| Crystal | Space group | Case | Theory | Result | measured |
|---|---|---|---|---|---|
| trigonal TiSi2C3 | P3m1 | - | rSCAN | computed minimum vertical band gap 1.521 eV | - |
| wolframite indium niobate | - | - | evGW0@r²SCAN | computed minimum vertical band gap 5.208 eV | - |
| Ag2InBSe4 | I-4 | - | hybrid DFT (HSE06) | computed minimum vertical band gap 1.660 eV; harmonic average of the effective mass of holes over crystal directions 0.664 m_e | - |
| orthorhombic CaLi2GeSe2S2 | Fmm2 | - | GW (G0W0@PBEsol) | computed minimum vertical band gap 3.043 eV | - |
| orthorhombic Ca8N2P2TeSe | Amm2 | - | DFT-PBEsol | computed minimum vertical band gap 0.975 eV | - |
| MgLuCuP2 | P3m1 | - | r²SCAN+SOC | computed minimum vertical band gap 1.498 eV | - |
| trigonal ZnHgSe2 | P3m1 | on the lattice of HgZnS2 | hybrid DFT (HSE06) | computed minimum vertical band gap 0.912 eV | - |
| tetragonal V2ScLuO8 | I-4 | - | DD-RSH-CAM | computed minimum vertical band gap 5.069 eV | - |
| rhombohedral GeBiTe3 | R-3 | - | HSE12s | computed minimum vertical band gap 0.492 eV | - |
| triclinic Al6AsP3Sb2 | P1 | - | hybrid DFT (HSE06) | computed minimum vertical band gap 1.402 eV | - |
| Be2MgCdSe4 | I-4 | - | mBEEF | computed minimum vertical band gap 3.137 eV | - |
| tetragonal Au2RbCs | P4/mmm | - | PBE0 | computed minimum vertical band gap 2.580 eV | - |
| rhombohedral HIrSSe | R3m | - | hybrid DFT (HSE06) | computed minimum vertical band gap 2.708 eV | - |
| tetragonal HfLaNaO4 | P4/nmm | - | evGW0@r²SCAN | computed minimum vertical band gap 5.493 eV | - |
| CsLiZrF6 | P312 | - | DFT (r2SCAN) | computed minimum vertical band gap 7.685 eV | - |
| GaZn2SbSO5 | P1 | - | PBE0 | computed minimum vertical band gap 2.534 eV | - |
| cubic AuScCa2O6 | Fm-3m | - | Hartree-Fock | computed minimum vertical band gap 12.28 eV | - |
| tetragonal AgCsC2 | P4/mmm | - | hybrid DFT (HSE06) | computed minimum vertical band gap 3.476 eV | - |
| Cs4KCuO2Se | P4/mmm | - | r²SCANh | computed minimum vertical band gap 1.833 eV | - |
| monoclinic Y2LuLaO6 | Pm | +1% uniaxial strain along [100] | hybrid DFT (HSE06) | computed minimum vertical band gap 5.518 eV | - |
| orthorhombic In6PSb5 | C222 | - | Hartree-Fock | computed minimum vertical band gap 5.252 eV | - |
| trigonal HfLi2N2 | P-3m1 | - | QSGW | computed minimum vertical band gap 4.487 eV | - |
| MgPbF6 | R-3 | on the lattice of CdPbF6 | DFT (r2SCAN) | computed minimum vertical band gap 3.651 eV | - |
| BiAsO4 | I41/a | - | DD-r²SCANH | computed minimum vertical band gap 5.269 eV | - |
| orthorhombic Cd4S3Te | Amm2 | - | DFT-PBEsol | computed minimum vertical band gap 0.190 eV | - |
| rhombohedral zinc(II) selenide | R3m | +1% biaxial strain in the (0001) plane | DFT-PBEsol | computed minimum vertical band gap 1.195 eV | unstrained ZnSe (F-43m): band gap = 2.8 eV (bulk) |
| orthorhombic ZnBeTe2 | Pmn2_1 | +2.4% uniaxial strain along [001], other dimensions held | hybrid DFT (HSE06) | computed minimum vertical band gap 2.787 eV | - |
| SrCaAl2Si2O8F2 | C2 | -2.25% biaxial strain in the (010) plane, other dimensions held | PBEsol+D3(BJ) | computed minimum vertical band gap 5.545 eV | - |
| GaAl2N3 | Imm2 | - | hybrid DFT (HSE06) | computed minimum vertical band gap 4.638 eV | GaAl2N3 (alloy, P63mc): band gap = 4.87 eV (film, optical transmittance and reflectance) |
| LaSc2Ga2N5 | R-3m | - | DD-r²SCANH | computed minimum vertical band gap 1.661 eV | - |
| MgZn3O4 | Cmmm | -2.4% uniaxial strain along [100], other dimensions held | hybrid DFT (HSE06) | computed minimum vertical band gap 3.318 eV | MgZn3O4 (alloy, P63mc): band gap = 3.83 eV (film, optical absorption) |
| monoclinic Sn3TiS6Se2 | C2/m | on the lattice of HfSn3S6Se2 | GW (G0W0@r²SCAN) | computed minimum vertical band gap 1.144 eV | - |